formula, space group, system, method, remark, result, lab value
Ge6SnSe8, -, "neutral selenium vacancy (VSe) (next to 2 Ge and 1 Sn) in a sheet, 30 atoms per supercell", HSE06, -, theoretical largest energy gap near the Fermi level 1.304 eV; theoretical electronic gap between occupied and empty levels 1.304 eV, -
strontium hydride iodide (SrHI), P4/nmm, -, TASK, -, theoretical largest energy gap near the Fermi level 5.026 eV; theoretical electronic gap between occupied and empty levels 5.026 eV, -
Mg6CdZnO8, C2/m, -, r2SCAN+rVV10, -, theoretical largest energy gap near the Fermi level 3.434 eV; theoretical electronic gap between occupied and empty levels 3.434 eV, -
Sn3Ge3STe5, P1, "neutral tin vacancy (VSn) (next to 6 Te), 24 atoms per supercell", HSE06, -, theoretical largest energy gap near the Fermi level 0.473 eV; theoretical electronic gap between occupied and empty levels 0.000 eV, -
La4Ti3O12, R-3, "substitutional barium impurity at the lanthanum site (BaLa) (6-fold site), 1 out of 12", r2SCAN+SOC, -, theoretical largest energy gap near the Fermi level 3.477 eV; theoretical electronic gap between occupied and empty levels 0.000 eV, "undoped La4Ti3O12 (R-3): band gap = 3.9 eV (powder, diffuse reflectance)"
HfVF6, Fm-3m, -, PBEsol0, -, theoretical largest energy gap near the Fermi level 4.666 eV; theoretical electronic gap between occupied and empty levels 4.666 eV; maximum site-projected spin moment 2.446 μB, -
LiFeCl4, I-4, -, HSE06, -, theoretical largest energy gap near the Fermi level 3.552 eV; theoretical electronic gap between occupied and empty levels 3.552 eV; maximum site-projected spin moment 4.020 μB, -
Li2MoOF5, Cm, "neutral native fluorine interstitial (F_i), 27 atoms per supercell", PBEsol, -, theoretical largest energy gap near the Fermi level 3.077 eV; theoretical electronic gap between occupied and empty levels 0.574 eV, -
FeSeO3F, P21/c, -, HSE06, not the ground state, theoretical largest energy gap near the Fermi level 3.495 eV; theoretical electronic gap between occupied and empty levels 3.495 eV; maximum site-projected spin moment 4.186 μB, -
indium(III) sulfide (In2S3), R-3c, "substitutional selenium impurity at the sulfur site (SeS), 1 out of 24", PBEsol+D3, -, theoretical largest energy gap near the Fermi level 0.261 eV; theoretical electronic gap between occupied and empty levels 0.261 eV, "undoped In2S3 (beta, tetragonal, I41/amd): band gap = 2.0 eV (single crystal, optical absorption)"
GaS2, P-1, -, r2SCAN+D3(BJ)-ATM, -, theoretical largest energy gap near the Fermi level 1.408 eV; theoretical electronic gap between occupied and empty levels 1.408 eV, -
BeCu2Cl4, I-42m, "neutral Cl vacancy, 35-atom cell", PBEsol, -, theoretical largest energy gap near the Fermi level 2.519 eV; theoretical electronic gap between occupied and empty levels 0.026 eV, -
Ba3NiO4, R-3c, -, HSE06, doubtful, theoretical largest energy gap near the Fermi level 3.534 eV, -
Ba2NbIrO6, Fm-3m, "substitutional bismuth impurity at the barium site (BiBa), 1 out of 8", r2SCAN, -, theoretical largest energy gap near the Fermi level 1.391 eV; theoretical electronic gap between occupied and empty levels 0.000 eV, -
Mg2Zn3S4Se, Imm2, "neutral zinc vacancy (VZn) (site 1 of 3), 30 atoms per supercell", PBEsol, -, theoretical largest energy gap near the Fermi level 2.207 eV; theoretical electronic gap between occupied and empty levels 0.000 eV, -
rock-salt cadmium sulphide, Fm-3m, "substitutional gadolinium impurity at the cadmium site (GdCd), 1 out of 16", HISS, -, theoretical largest energy gap near the Fermi level 1.645 eV; theoretical electronic gap between occupied and empty levels 0.000 eV, "undoped CdS (wurtzite, P63mc): band gap = 2.42 eV (at Γ)"
LaBS3, C2/m, "substitutional aluminum impurity at the boron site (AlB), 1 out of 8", revM11, -, theoretical largest energy gap near the Fermi level 8.114 eV; theoretical electronic gap between occupied and empty levels 8.114 eV, "undoped LaBS3 (Pna21): band gap = 2.9 eV (powder, diffuse reflectance)"
Zn8S3Se3Te2, P3m1, "neutral S vacancy (site 2 of 3), 48-atom cell", r2SCAN+D3(BJ), -, theoretical largest energy gap near the Fermi level 0.680 eV; theoretical electronic gap between occupied and empty levels 0.680 eV, -
CaCu3O4, Cmmm, -, HSE06, doubtful, theoretical largest energy gap near the Fermi level 2.597 eV; theoretical electronic gap between occupied and empty levels 2.597 eV; maximum site-projected spin moment 0.650 μB, -
α-copper(II) orthovanadate, P-1, "substitutional ruthenium impurity at the vanadium site (Ru_V), 1 out of 4", HSE06, doubtful, theoretical largest energy gap near the Fermi level 1.264 eV; theoretical electronic gap between occupied and empty levels 1.264 eV; total magnetization of the cell 1 μB; maximum site-projected spin moment 0.754 μB, "undoped Cu3V2O8 (P-1): band gap = 2.18 eV (powder, diffuse reflectance)"
Pb7S5Se2, C2/m, "substitutional gold impurity at the lead site (AuPb) (site 4 of 4), 1 out of 21", HSE06, -, theoretical largest energy gap near the Fermi level 0.856 eV; theoretical electronic gap between occupied and empty levels 0.000 eV, -
Cd7HgS2Se6, P3m1, "neutral mercury on the sulfur site (HgS) (next to 3 Cd and 1 Hg), 32 atoms per supercell", WC, -, theoretical largest energy gap near the Fermi level 0.848 eV; theoretical electronic gap between occupied and empty levels 0.000 eV, -
Hf2PtS6, P-3m1, "neutral platinum vacancy (VPt), 36 atoms per supercell", PBEsol, -, theoretical largest energy gap near the Fermi level 0.249 eV; theoretical electronic gap between occupied and empty levels 0.249 eV, -
Ga2S2Te, I41md, "Al substituting for Ga, 1 in 12", HSE06, -, theoretical largest energy gap near the Fermi level 3.043 eV; theoretical electronic gap between occupied and empty levels 3.043 eV, -
NaYP2S6, P-1, "neutral sulfur vacancy (VS) (site 2 of 6), 40 atoms per supercell", PBEsol, -, theoretical largest energy gap near the Fermi level 2.380 eV; theoretical electronic gap between occupied and empty levels 2.380 eV, -
Ga5P4Sb, Cm, -, HSE06, -, theoretical largest energy gap near the Fermi level 1.557 eV; theoretical electronic gap between occupied and empty levels 1.557 eV, -
SnGe2Si3N8, R-3m, "neutral germanium on the silicon site (GeSi), 28 atoms per supercell", HSE06, -, theoretical largest energy gap near the Fermi level 3.378 eV; theoretical electronic gap between occupied and empty levels 3.378 eV, -
tetragonal lanthanum vanadate, I4_1/amd, "substitutional hydrogen impurity at the oxygen site (H_O), doped with 3.12% hydrogen", HSE06, -, theoretical largest energy gap near the Fermi level 2.386 eV; theoretical electronic gap between occupied and empty levels 2.386 eV; total magnetization of the cell 1 μB; maximum site-projected spin moment 0.749 μB, "undoped LaVO4 (monoclinic monazite, P21/c): band gap = 3.5 eV (powder)"
Na2Li2RuO4, C2/m, "substitutional platinum impurity at the lithium site (PtLi), 1 out of 6", r2SCAN+rVV10, not the ground state, theoretical largest energy gap near the Fermi level 0.403 eV; theoretical electronic gap between occupied and empty levels 0.000 eV, -
PbHgSSe, P3m1, "substitutional antimony impurity at the lead site (SbPb), doped with 11.1% antimony", PBEsol, -, theoretical largest energy gap near the Fermi level 0.615 eV; theoretical electronic gap between occupied and empty levels 0.000 eV, -
K2Mg2Si2O7, P-31m, "neutral silicon vacancy (VSi), 39 atoms per supercell", DD-r2SCANH, doubtful, theoretical largest energy gap near the Fermi level 3.485 eV, -
Hf5S3Se7, P3m1, "substitutional iodine impurity at the sulfur site (IS) (site 1 of 3), 1 out of 9", HSE06+D3(BJ), "doubtful: the moment doesn't fit the electron count, so bands are partly filled on this k-mesh", theoretical largest energy gap near the Fermi level 0.687 eV; theoretical electronic gap between occupied and empty levels 0.000 eV; total magnetization of the cell 0.500 μB; maximum site-projected spin moment 0.109 μB, -